r²SCAN run on ordered AgIn0.5Al0.5Se2 (I-4, no. 82) finished: κph,a (300 K, r2SCAN BTE) = 0.68 W/(m·K), κ_lat,b (300 K, BTE, r2SCAN) = 0.68 W/(m·K), κL,c(300 K) from DFT (r2SCAN) + phonon BTE = 0.58 W/(m·K), mean free path above which phonons carry half of the heat at 300 K (Boltzmann transport, r²SCAN) = 19.3 nm, direction-averaged phonon thermal conductivity of the isotopically pure crystal at 300 K from the Boltzmann transport equation with r2SCAN = 0.65 W/(m·K), 4ph scattering rate Γ_4ph normalised by the total rate for heat-carrying modes at 300 K (BTE with r2SCAN force constants) = 35.1 %
r²SCAN run on zinc-blende BePo (F-43m, no. 216) finished: κph,a (300 K, r2SCAN BTE) = 49.22 W/(m·K), κ_lat,b (300 K, BTE, r2SCAN) = 49.22 W/(m·K), κL,c(300 K) from DFT (r2SCAN) + phonon BTE = 49.22 W/(m·K), mean free path above which phonons carry half of the heat at 300 K (Boltzmann transport, r²SCAN) = 153.1 nm, direction-averaged phonon thermal conductivity of the isotopically pure crystal at 300 K from the Boltzmann transport equation with r2SCAN = 49.22 W/(m·K), 4ph scattering rate Γ_4ph normalised by the total rate for heat-carrying modes at 300 K (BTE with r2SCAN force constants) = 11.9 %
r²SCAN run on diopside (CaMgO6Si2) (C2/c, no. 15) finished: κph,a (300 K, r2SCAN BTE) = 6.83 W/(m·K), κ_lat,b (300 K, BTE, r2SCAN) = 5.81 W/(m·K), κL,c(300 K) from DFT (r2SCAN) + phonon BTE = 10.37 W/(m·K), mean free path above which phonons carry half of the heat at 300 K (Boltzmann transport, r²SCAN) = 22.0 nm, direction-averaged phonon thermal conductivity of the isotopically pure crystal at 300 K from the Boltzmann transport equation with r2SCAN = 7.81 W/(m·K), 4ph scattering rate Γ_4ph normalised by the total rate for heat-carrying modes at 300 K (BTE with r2SCAN force constants) = 6.5 % [experimental value: thermal conductivity 5.02 W/(m K) (diopside), thermal conductivity 4.27 W/(m K) (diopside, polycrystal, 293 K, natural aggregate, density 3.24 g/cm3)]
r²SCAN run on Al3As2CuSe2 (P-4m2, no. 115) finished: κph,a (300 K, r2SCAN BTE) = 12.56 W/(m·K), κ_lat,b (300 K, BTE, r2SCAN) = 12.56 W/(m·K), κL,c(300 K) from DFT (r2SCAN) + phonon BTE = 5.92 W/(m·K), mean free path above which phonons carry half of the heat at 300 K (Boltzmann transport, r²SCAN) = 93.9 nm, direction-averaged phonon thermal conductivity of the isotopically pure crystal at 300 K from the Boltzmann transport equation with r2SCAN = 10.49 W/(m·K), 4ph scattering rate Γ_4ph normalised by the total rate for heat-carrying modes at 300 K (BTE with r2SCAN force constants) = 14.9 %
r²SCAN+rVV10 run on AgCuHgGeTe4 (I-4) (remark: without scattering by electrons) finished: κph,a (300 K, r2SCAN BTE) = 1.28 W/(m·K), κ_lat,b (300 K, BTE, r2SCAN) = 1.28 W/(m·K), κL,c(300 K) from DFT (r2SCAN) + phonon BTE = 1.30 W/(m·K), direction-averaged phonon thermal conductivity of the isotopically pure crystal at 300 K from the Boltzmann transport equation with r2SCAN = 1.30 W/(m·K), κL along the highest-κ direction at 300 K (r2SCAN, BTE) = 1.30 W/(m·K)
r²SCAN+rVV10 run on ordered GeTe0.875Se0.125 (R3m, no. 160) finished: κph,a (300 K, r2SCAN BTE) = 2.78 W/(m·K), κ_lat,b (300 K, BTE, r2SCAN) = 2.78 W/(m·K), κL,c(300 K) from DFT (r2SCAN) + phonon BTE = 1.74 W/(m·K), mean free path above which phonons carry half of the heat at 300 K (Boltzmann transport, r²SCAN) = 16.6 nm, direction-averaged phonon thermal conductivity of the isotopically pure crystal at 300 K from the Boltzmann transport equation with r2SCAN = 2.47 W/(m·K), 4ph scattering rate Γ_4ph normalised by the total rate for heat-carrying modes at 300 K (BTE with r2SCAN force constants) = 10.8 %
r²SCAN run on Ga2SiTe (I-42d, no. 122) finished: κph,a (300 K, r2SCAN BTE) = 12.23 W/(m·K), κ_lat,b (300 K, BTE, r2SCAN) = 12.23 W/(m·K), κL,c(300 K) from DFT (r2SCAN) + phonon BTE = 10.89 W/(m·K), mean free path above which phonons carry half of the heat at 300 K (Boltzmann transport, r²SCAN) = 151.3 nm, direction-averaged phonon thermal conductivity of the isotopically pure crystal at 300 K from the Boltzmann transport equation with r2SCAN = 12.17 W/(m·K), 4ph scattering rate Γ_4ph normalised by the total rate for heat-carrying modes at 300 K (BTE with r2SCAN force constants) = 10.0 %
r²SCAN run on zircon-type O4VY finished: κph,a (300 K, r2SCAN BTE) = 8.05 W/(m·K), κ_lat,b (300 K, BTE, r2SCAN) = 8.05 W/(m·K), κL,c(300 K) from DFT (r2SCAN) + phonon BTE = 11.51 W/(m·K), mean free path above which phonons carry half of the heat at 300 K (Boltzmann transport, r²SCAN) = 23.8 nm, direction-averaged phonon thermal conductivity of the isotopically pure crystal at 300 K from the Boltzmann transport equation with r2SCAN = 9.21 W/(m·K), 4ph scattering rate Γ_4ph normalised by the total rate for heat-carrying modes at 300 K (BTE with r2SCAN force constants) = 8.0 % [experimental value: thermal conductivity 8.9 W/(m K) (in the basal plane, 295 K, quasi-one-dimensional flash method), thermal conductivity 9.5 W/(m K) (single crystal, along c, undoped, approximate literature average)]
r²SCAN run on GaKSb4 (Pnma, no. 62) finished: κph,a (300 K, r2SCAN BTE) = 0.64 W/(m·K), κ_lat,b (300 K, BTE, r2SCAN) = 2.95 W/(m·K), κL,c(300 K) from DFT (r2SCAN) + phonon BTE = 0.66 W/(m·K), mean free path above which phonons carry half of the heat at 300 K (Boltzmann transport, r²SCAN) = 16.2 nm, direction-averaged phonon thermal conductivity of the isotopically pure crystal at 300 K from the Boltzmann transport equation with r2SCAN = 1.44 W/(m·K), 4ph scattering rate Γ_4ph normalised by the total rate for heat-carrying modes at 300 K (BTE with r2SCAN force constants) = 13.2 %
r²SCAN run on AuSZr3 (Cmcm, no. 63) (remark: without scattering by electrons; metallic, and in good metals electrons carry most of the heat; the lattice part leaves out scattering by electrons, so may be too high) finished: κph,a (300 K, r2SCAN BTE) = 2.94 W/(m·K), κ_lat,b (300 K, BTE, r2SCAN) = 1.92 W/(m·K), κL,c(300 K) from DFT (r2SCAN) + phonon BTE = 3.55 W/(m·K), direction-averaged phonon thermal conductivity of the isotopically pure crystal at 300 K from the Boltzmann transport equation with r2SCAN = 2.96 W/(m·K), κL along the highest-κ direction at 300 K (r2SCAN, BTE) = 3.55 W/(m·K)
r²SCAN run on chalcopyrite BeSnAs2 (I-42d) finished: κph,a (300 K, r2SCAN BTE) = 26.68 W/(m·K), κ_lat,b (300 K, BTE, r2SCAN) = 26.68 W/(m·K), κL,c(300 K) from DFT (r2SCAN) + phonon BTE = 24.04 W/(m·K), mean free path above which phonons carry half of the heat at 300 K (Boltzmann transport, r²SCAN) = 235.9 nm, direction-averaged phonon thermal conductivity of the isotopically pure crystal at 300 K from the Boltzmann transport equation with r2SCAN = 27.61 W/(m·K), 4ph scattering rate Γ_4ph normalised by the total rate for heat-carrying modes at 300 K (BTE with r2SCAN force constants) = 7.6 %
r²SCAN+rVV10 run on Au2BaGeS4 (I222, no. 23) finished: κph,a (300 K, r2SCAN BTE) = 2.43 W/(m·K), κ_lat,b (300 K, BTE, r2SCAN) = 0.67 W/(m·K), κL,c(300 K) from DFT (r2SCAN) + phonon BTE = 1.25 W/(m·K), mean free path above which phonons carry half of the heat at 300 K (Boltzmann transport, r²SCAN) = 14.2 nm, direction-averaged phonon thermal conductivity of the isotopically pure crystal at 300 K from the Boltzmann transport equation with r2SCAN = 1.46 W/(m·K), 4ph scattering rate Γ_4ph normalised by the total rate for heat-carrying modes at 300 K (BTE with r2SCAN force constants) = 11.1 %
r²SCAN run on GeSe2 (I-42d) finished: κph,a (300 K, r2SCAN BTE) = 3.42 W/(m·K), κ_lat,b (300 K, BTE, r2SCAN) = 3.42 W/(m·K), κL,c(300 K) from DFT (r2SCAN) + phonon BTE = 4.57 W/(m·K), mean free path above which phonons carry half of the heat at 300 K (Boltzmann transport, r²SCAN) = 29.2 nm, direction-averaged phonon thermal conductivity of the isotopically pure crystal at 300 K from the Boltzmann transport equation with r2SCAN = 3.93 W/(m·K), 4ph scattering rate Γ_4ph normalised by the total rate for heat-carrying modes at 300 K (BTE with r2SCAN force constants) = 13.9 %
r²SCAN run on CdCu2S2SnTe2 (Fmm2, no. 42) (remark: without scattering by electrons) finished: κph,a (300 K, r2SCAN BTE) = 4.19 W/(m·K), κ_lat,b (300 K, BTE, r2SCAN) = 3.65 W/(m·K), κL,c(300 K) from DFT (r2SCAN) + phonon BTE = 2.84 W/(m·K), direction-averaged phonon thermal conductivity of the isotopically pure crystal at 300 K from the Boltzmann transport equation with r2SCAN = 3.59 W/(m·K), κL along the highest-κ direction at 300 K (r2SCAN, BTE) = 4.19 W/(m·K)
r²SCAN run on Zn3Te2Se (Cc) finished: κph,a (300 K, r2SCAN BTE) = 10.70 W/(m·K), κ_lat,b (300 K, BTE, r2SCAN) = 9.50 W/(m·K), κL,c(300 K) from DFT (r2SCAN) + phonon BTE = 10.52 W/(m·K), mean free path above which phonons carry half of the heat at 300 K (Boltzmann transport, r²SCAN) = 129.4 nm, direction-averaged phonon thermal conductivity of the isotopically pure crystal at 300 K from the Boltzmann transport equation with r2SCAN = 10.58 W/(m·K), 4ph scattering rate Γ_4ph normalised by the total rate for heat-carrying modes at 300 K (BTE with r2SCAN force constants) = 14.5 %
r²SCAN+D4 run on GeScTe4 (Cmc21, no. 36) (remark: without scattering by electrons; metallic, and in good metals electrons carry most of the heat; the lattice part leaves out scattering by electrons, so may be too high) finished: κph,a (300 K, r2SCAN BTE) = 3.25 W/(m·K), κ_lat,b (300 K, BTE, r2SCAN) = 0.47 W/(m·K), κL,c(300 K) from DFT (r2SCAN) + phonon BTE = 1.02 W/(m·K), direction-averaged phonon thermal conductivity of the isotopically pure crystal at 300 K from the Boltzmann transport equation with r2SCAN = 1.60 W/(m·K), κL along the highest-κ direction at 300 K (r2SCAN, BTE) = 3.25 W/(m·K)